DFT results

Calculations on LaAu2Ge2 in I4/mmm with HSEsol yield a calculated Eg of 0.00 eV.
Calculations on lithium gallium sulfide in I-42d, #122 with DFT (PBEsol) yield a calculated Eg of 2.90 eV. In experiments on LiGaS2 (Pna21), the band gap is 4.15 eV.
With HSE06 hybrid DFT, we obtain for ScTiP₂ (scandium titanium phosphide) in R-3m, #166 (under 10 GPa) a calculated Eg of 0.00 eV.
Calculations on SnB₂TiS₆ in R-3, #148 ((0001) biaxial strain, ε∥ = +1%, ε⊥ = 0) with HSEsol yield a calculated Eg of 0.91 eV.
With mTASK, we obtain for Sr2HgO3 in R-3m a calculated Eg of 3.77 eV.
Calculations on NaAgF₆ (sodium silver fluoride) in R-3, #148 with M11-L yield a calculated Eg of 2.62 eV.
Calculations on intermetallic Ag₅Sn in R32, #155 with vdW-DF3-opt2 yield a calculated Eg of 0.00 eV.
Calculations on intermetallic Ni₂GaZn in P6₃/mmc, #194 with r2SCAN meta-GGA yield a calculated Eg of 0.00 eV.
Calculations on Zr2SnS2Se4 in P3m1 (+2.4% uniaxial strain along [11-20], other dimensions held) with HSE06+D3(BJ) yield a calculated Eg of 0.88 eV.
With WC, we obtain for AuPd2Al4 in Cmmm a calculated Eg of 0.00 eV.
With HSE12s, we obtain for intermetallic Rh₃Cu₂In in P4/mmm, #123 (constrained to the Rh₃Zn₂In lattice) a calculated Eg of 0.00 eV.
With SCAN+rVV10, we obtain for ordered LuScS₂Br₀.₅Cl₁.₅ in Fmm2, #42 a calculated Eg of 2.47 eV.
Calculations on Sn₃As₄ (tin arsenide) in I-43d, #220 with r2SCAN meta-GGA yield a calculated Eg of 0.26 eV.
Calculations on magnesium cyanamide in C2/m, #12 with HSE06 hybrid DFT yield a calculated Eg of 5.12 eV.
With DFT-LDA, we obtain for Sc₂CdSi₂ (scandium cadmium silicide) in P4/mbm, #127 a calculated Eg of 0.00 eV.
Calculations on HfPtSi (hafnium platinum silicide) in F-43m, #216 (under uniaxial strain of +1% in the [001] direction) with PBE0 yield a calculated Eg of 2.48 eV.
With BEEF-vdW, we obtain for ordered Hg₀.₅Zn₀.₅Se₀.₅Te₀.₅ in R3m, #160 a calculated Eg of 0.00 eV.
Calculations on Zr6AlO in R-3 with r2SCAN+D3(BJ) yield a calculated Eg of 0.00 eV.
Calculations on MgCu₂SiS₂Te₂ in Fmm2, #42 with DFT (PBEsol) yield a calculated Eg of 0.62 eV.
With PBE0-1/3, we obtain for ZnC₄H₄SeS₃ in P1, #1 (under 2 GPa) a calculated Eg of 4.15 eV.
With HSE06 hybrid DFT, we obtain for Y₃NiAl₃Ge₂ (yttrium nickel aluminum germanide) in P-62m, #189 a calculated Eg of 0.00 eV.
Calculations on BaSrSn2N4 in I-4 (+1% uniaxial strain along [110], other dimensions held) with HSE06 hybrid DFT yield a calculated Eg of 2.21 eV.
With DFT-LDA, we obtain for KScS2 in R-3m a calculated Eg of 1.47 eV.
With r2SCANh, we obtain for LaCuS₂ (lanthanum copper sulfide) in P3m1, #156 (under 2 GPa) a calculated Eg of 2.40 eV.
With HSEsol, we obtain for TaNbTiN₃ (tantalum niobium titanium nitride) in Amm2, #38 a calculated Eg of 0.00 eV.
Calculations on Rb₂ZrI₆ (rubidium zirconium iodide) in Fm-3m, #225 with r2SCAN meta-GGA yield a calculated Eg of 2.03 eV.
Calculations on Ti2NiH2 in I4/mmm with DFT (PBEsol) yield a calculated Eg of 0.00 eV.
Calculations on 4H-tin(IV) sulfide (under 3 GPa) with HSE06+D3(BJ) yield a calculated Eg of 1.84 eV. Experimentally, SnS2 (4-layer polytype, P63mc) at ambient pressure has a band gap of 2.22 eV (optical absorption).
With HSE06 hybrid DFT, we obtain for Ba2Ag5AsSe5S in Cm a calculated Eg of 1.02 eV.
With HSEsol, we obtain for Ge5SSe3Te in R3m (-0.5% biaxial strain in the (0001) plane) a calculated Eg of 0.40 eV.
Calculations on lithium cyanide in R3m, #160 with PBE0 yield a calculated Eg of 7.35 eV.
With DFT (PBEsol), we obtain for K₂Li₂TiTe₄ (potassium lithium titanium telluride) in C222, #21 a calculated Eg of 0.93 eV.